Simulation summary

* PbB<sub>2</sub>Se<sub>2</sub>S<sub>2</sub> (C2): WC ΔE<sub>mix</sub> vs. I422 PbB<sub>2</sub>Se<sub>4</sub> and I422 PbB<sub>2</sub>S<sub>4</sub> 4.764 meV atom⁻¹
* MoPt<sub>3</sub> (Pmmn), biaxially strained by +1.6% in the (100) plane, cell otherwise fixed: GGA-PBEsol (remark: without LO-TO splitting) highest-frequency Γ mode without LO–TO splitting 190 1/cm
* Ba<sub>3</sub>Ca<sub>3</sub>Bi<sub>2</sub>SbH<sub>3</sub> (R32): GGA-PBEsol calculated band-gap energy 0.6 eV
* InGaAs<sub>2</sub> (R3m): r2SCAN meta-GGA minimum optical phonon frequency ω<sub>min</sub> at the Γ point (imaginary modes negative) 38.77 1/cm, lattice thermal conductivity (κ<sub>xx</sub> + κ<sub>yy</sub> + κ<sub>zz</sub>)/3 at 300 K 15.54 W m-1 K-1, lattice thermal conductivity perpendicular to the c axis at 300 K 16.69 W m-1 K-1, average κ<sub>L</sub> at 300 K (isotopically pure) 15.67 W m-1 K-1 [lab value: In0.5Ga0.5As (alloy, F-43m): thermal conductivity 0.05 W/(cm K), or 5 W/(m K) (polycrystal, lattice part, minimum of the alloy series)]
* CdThBr<sub>6</sub> (C2/m): DD-RSH-CAM calculated smallest valence-to-conduction band gap at the same k-point 5.419 eV
* wurtzite AlAs (P63mc), +2.4% uniaxial strain along [0001]: HSE06 hybrid DFT calculated band-gap energy 2.2 eV [lab value: unstrained AlAs (zinc blende, F-43m): band gap 2.15 eV (300 K, indirect)]
* TiMoNbIr (F-43m), constrained to the TiTaNbIr lattice: r2SCAN meta-GGA average DOS within approximately ±0.2 eV of the Fermi level 0.601 states/eV per atom, Fermi-surface average of v<sub>F</sub> 2.801 10⁵ m/s, orientationally averaged unscreened plasma frequency 3.268 eV, ρ × λ (directional average) 18.69 10⁻¹⁶ Ω m²
* Sc<sub>2</sub>Y (I4/mmm): optB88-vdW formation energy from the elements 0.1 eV/atom
* Ge<sub>5</sub>SSe<sub>3</sub>Te (I4mm): PET-OMAD-S (machine-learned potential) minimum optical phonon frequency ω<sub>min</sub> at the Γ point (imaginary modes negative) -101.9 1/cm
* Ta3Rh5 (Cmmm): r2SCAN meta-GGA minimum optical phonon frequency ω<sub>min</sub> at the Γ point (imaginary modes negative) 103.7 1/cm
* Au<sub>2</sub>AgSn (P4/mmm): WC (remark: doubtful: it includes the strain energy of another functional's geometry) formation energy from the elements -0.1 eV/atom
* Mg2Hg2S3Se (R3m): r2SCAN meta-GGA hole eff. mass (directional harmonic avg.) 0.316 mₑ
* Ge<sub>3</sub>C (P3m1): r2SCAN meta-GGA formation energy from the elements 0.6 eV/atom
* SnPb<sub>5</sub>S<sub>2</sub>Te<sub>4</sub> (Cm): GGA-PBEsol atomic volume 30 A^3/atom
* TiNbSe4 (P2/m), -1% biaxial strain in the (001) plane: vdW-DF3-opt2 atomic volume 21 A^3/atom
* ZnHgSeTe (P3m1), biaxially strained by +3% in the (001) plane, cell otherwise fixed: GGA-PBEsol minimum optical phonon frequency ω<sub>min</sub> at the Γ point (imaginary modes negative) 22.46 1/cm
* BeHg3S4 (I-42m), -0.5% biaxial strain in the (001) plane: GGA-PBEsol minimum optical phonon frequency ω<sub>min</sub> at the Γ point (imaginary modes negative) 29.63 1/cm
* Au<sub>5</sub>SiSb (P4/mmm): DFT-LDA atomic volume 18 A^3/atom
* Li<sub>2</sub>LaAlO<sub>4</sub> (I-42m), +1.6% isotropic strain within the (110) plane: r2SCAN meta-GGA E(ε) − E(0) 3.104 meV atom⁻¹, average in-plane stress (tensile positive) 2.678 GPa
* Cu4TiSe4 (I-42m), on the lattice of Cu4TiS4: HISS+SOC calculated smallest valence-to-conduction band gap at the same k-point 2.688 eV [lab value: unstrained Cu4TiSe4 (cubic, sulvanite-related 2x2x2 superstructure, F-43c): smallest direct gap 1.31 eV (powder, diffuse reflectance)]
* In<sub>3</sub>GaP<sub>4</sub> (Pm): GGA-PBEsol minimum optical phonon frequency ω<sub>min</sub> at the Γ point (imaginary modes negative) 50.88 1/cm
* MgBeZn2Te4 (R3m), -2.4% biaxial strain in the (10-10) plane: r2SCAN meta-GGA minimum optical phonon frequency ω<sub>min</sub> at the Γ point (imaginary modes negative) 31.69 1/cm
* AlBN<sub>2</sub> (P-4m2), +2.25% shear, axes [100] and [001]: RS-DDH calculated band-gap energy 4.8 eV
* wurtzite ZnTe (P6<sub>3</sub>mc), biaxially strained by +3% in the (11-20) plane, cell otherwise fixed: r2SCAN meta-GGA (remark: without LO-TO splitting) highest-frequency Γ mode without LO–TO splitting 163 1/cm [lab value: unstrained ZnTe (zinc blende, F-43m): highest zone-centre phonon 177 cm⁻¹ (single crystal, 300 K, off-resonance Raman)]
* AuNiSn (P4/nmm): MACE-MPA-0 (machine-learned potential) atomic volume 18 A^3/atom
* WRh<sub>2</sub>Cu (I4/mmm): HSEsol calculated band-gap energy 0.0 eV
* ScLuO<sub>3</sub> (P-6m2): SevenNet-l3i5 (machine-learned potential) Voigt–Reuss–Hill shear modulus 54.37 GPa, E<sub>VRH</sub> 144.2 GPa, second-order elastic constant C<sub>11</sub> 207.5 GPa, second-order elastic constant C<sub>12</sub> 119.8 GPa, second-order elastic constant C<sub>13</sub> 46.47 GPa, second-order elastic constant C<sub>33</sub> 425.0 GPa
* GeSi<sub>2</sub>C<sub>2</sub>Sn (P3m1): DFT-LDA average DOS within approximately ±0.2 eV of the Fermi level 0.143 states/eV per atom
* La<sub>2</sub>Mn<sub>2</sub>O<sub>3</sub>S<sub>2</sub> (I4/mmm), constrained to the La<sub>2</sub>Fe<sub>2</sub>O<sub>3</sub>S<sub>2</sub> lattice: r2SCAN+rVV10 largest on-site spin moment 4.123 Bohr magnetons
* Al<sub>2</sub>AsSb (P3m1): HSE06 hybrid DFT effective mass of electrons 0.13 mₑ
* Cr<sub>2</sub>InB (P6<sub>3</sub>/mmc): r2SCAN meta-GGA atomic volume 13 A^3/atom
* VWRhPt (Pmmm), +1.5% shear, axes [100] and [001]: GGA-PBEsol minimum optical phonon frequency ω<sub>min</sub> at the Γ point (imaginary modes negative) 111.4 1/cm